First-principles data

Calculations on C12H8N2Te4 (P-1) with r²SCAN+D3(BJ) yield a volume of 13 Å³/atom.

Calculations on CO2-III (Cmce) with LDA yield a formation energy of -1.4 eV/atom.

Calculations on C2H6Br5SeTa (Cmc21) (at 4 GPa) with r²SCAN+D3(BJ) yield a volume of 16 Å³/atom.

Calculations on InCsI3 (R-3, rhombohedral) (+1.5% biaxial strain in the (0001) plane) with CHGNet 0.3.0 (machine-learned potential) yield an energy relative to the unstrained cell of 0.572 meV/atom and a mean in-plane stress, positive in tension of 0.127 GPa.

With vdW-DF-cx, we obtain for Ir2Ta (Fd-3m, cubic) a density of states within about 0.2 eV of the Fermi level of 1.199 states/eV per atom.

With HSE12s, we obtain for Y2O (P-3m1, trigonal) a density of states within about 0.2 eV of the Fermi level of 0.876 states/eV per atom and a mean Fermi velocity of 3.431 10⁵ m/s.

With HISS, we obtain for C13H10N4O5 (C2, monoclinic) (at 2 GPa) an electron effective mass of 2.42 m_e.

With PET-OMat-S (machine-learned potential), we obtain for GaAu4 (I-42m, tetragonal) an elastic constant C11 of 90.90 GPa, an elastic constant C12 of 93.48 GPa, an elastic constant C13 of 100.2 GPa, an elastic constant C33 of 172.3 GPa and an elastic constant C44 of 19.79 GPa.

With MS0, we obtain for CsInTe (Cmcm) a volume of 43 Å³/atom.

Calculations on Hg2ZnMgTe4 (I-42m, tetragonal) (+1% biaxial strain in the (001) plane) with HSE06 yield a calculated smallest direct gap of 1.134 eV, an energy relative to the unstrained cell of 0.912 meV/atom and a mean in-plane stress, positive in tension of 0.456 GPa.

Calculations on O1-NiO2 with rVV10 yield a formation energy of -0.9 eV/atom.

Calculations on FeSrBaSbO6 (F-43m, cubic) with SevenNet-0 (machine-learned potential) yield a shear modulus (Hill average) of 82.47 GPa, a Young's modulus (Hill average) of 207.2 GPa, an elastic constant C11 of 230.6 GPa, an elastic constant C12 of 97.27 GPa, an elastic constant C44 of 95.09 GPa and a Poisson's ratio (Hill average) of 0.256.

Calculations on ZnHg3Se2Te2 (R3m, rhombohedral) (on the lattice of Cd3ZnSe2Te2) with PET-OMat-S (machine-learned potential) yield an elastic constant C44 of 12.57 GPa, a Poisson's ratio (Hill average) of 0.347, a longitudinal speed of sound in a polycrystal of 2.937 km/s, a transverse speed of sound in a polycrystal of 1.422 km/s and an elastic Debye temperature of 150.8 K.

Calculations on Al5Ti4Ir (P4/mmm, tetragonal) with PET-OMat-S (machine-learned potential) yield an elastic constant C44 of 110.1 GPa, a Poisson's ratio (Hill average) of 0.258, a longitudinal speed of sound in a polycrystal of 6.283 km/s, a transverse speed of sound in a polycrystal of 3.588 km/s and an elastic Debye temperature of 472.6 K.

Calculations on Al2Ir2Fe2NiTi (P-4m2, tetragonal) with PBEsol (remark: not the ground state) yield a density of states within about 0.2 eV of the Fermi level of 0.889 states/eV per atom, a spin polarisation near the Fermi level of -42.63 %, a largest spin moment on one atom of 1.214 μB, a magnetocrystalline anisotropy (positive for an easy axis) of -0.115 meV/atom, a magnetocrystalline anisotropy per volume (positive for an easy axis) of -1.458 MJ/m³ and an orbital moment of the most magnetic element of 0.030 μB.

Calculations on GaZnIr2 (Fm-3m, cubic) with HSE06 yield a density of states within about 0.2 eV of the Fermi level of 0.176 states/eV per atom and a mean Fermi velocity of 13.14 10⁵ m/s.

Calculations on CCl3F3Si (C2/m) (at 3 GPa) with HSE06+D3 yield a longest distance from Cl to its first shell of neighbours of 1.996 Å and a change in volume of -19.59 %.

Calculations on ReO3 (P6/mmm, hexagonal) (on the lattice of WO3) with r2SCAN yield a calculated band gap of 0.0 eV. Experiment gives unstrained ReO3 (Pm-3m) a band gap of 0 eV (a metal, no gap).

With HSE06+D3(BJ), we obtain for VTe2 (R3m) a magnetic moment of 0.3 μB/atom.

Calculations on GaIr2Ti (I4/mmm, tetragonal) with PET-OMat-S (machine-learned potential) yield a formation energy of -0.8 eV/atom.

Calculations on Sn2MoNb5 (P-4m2, tetragonal) with PET-OMat-S (machine-learned potential) yield a formation energy of -0.2 eV/atom.

With r2SCAN, we obtain for Al2Cd3O6 (R3m, rhombohedral) a formation energy of -1.9 eV/atom.

Calculations on SrRb2F2I2 (I4/mmm, tetragonal) with r2SCAN yield a lowest optical phonon at the zone centre (negative if imaginary) of 30.38 cm⁻¹.

With HSE06, we obtain for Ti2MnPt2CoAl2 (C222) (C222 order) a magnetic moment of 0.2 μB/atom.

Calculations on TlInCl6 (R-3, rhombohedral) with r2SCAN yield an elastic constant C33 of 57.02 GPa, an elastic constant C44 of 21.24 GPa, a Poisson's ratio (Hill average) of 0.258, a longitudinal speed of sound in a polycrystal of 3.391 km/s, a transverse speed of sound in a polycrystal of 1.935 km/s and an elastic Debye temperature of 217.4 K.

With r2SCAN, we obtain for NiLa (Cmcm, orthorhombic) a formation energy of -0.3 eV/atom. Experiment gives NiLa (Cmcm) a formation enthalpy of -49.6 kJ/mol (CrB type).

Calculations on Ca4Pt4Si3Ge (R3) with r2SCAN yield a formation energy of -1.0 eV/atom.

Calculations on La3Si2C2 (I4/mmm) with r2SCAN (remark: without LO-TO splitting) yield a highest zone-center phonon of 776 cm-1.

With PBEsol, we obtain for V4MnRu (P4/mmm) a volume of 12 Å³/atom.

Calculations on Cs2NaSmCl6 (Fm-3m) with PBEsol+SOC yield a largest spin moment on one atom of 4.975 μB and a largest orbital moment on one atom, in size of 2.429 μB.

With PBEsol+D3+SOC, we obtain for TeSe2 (Pa-3) a density of states within about 0.4 eV of the Fermi level of 0.411 states/eV per atom.

Calculations on In2GeF6 (C2/m, monoclinic) with HSE06 yield an onset of strong absorption (10 per μm) of 3.664 eV, a reflectance at 589 nm of 10.64 %, a refractive index at 589 nm of 1.968, an extinction coefficient at 589 nm of 0.000, a refractive index at 193 nm of 1.231 and an extinction coefficient at 193 nm of 0.770.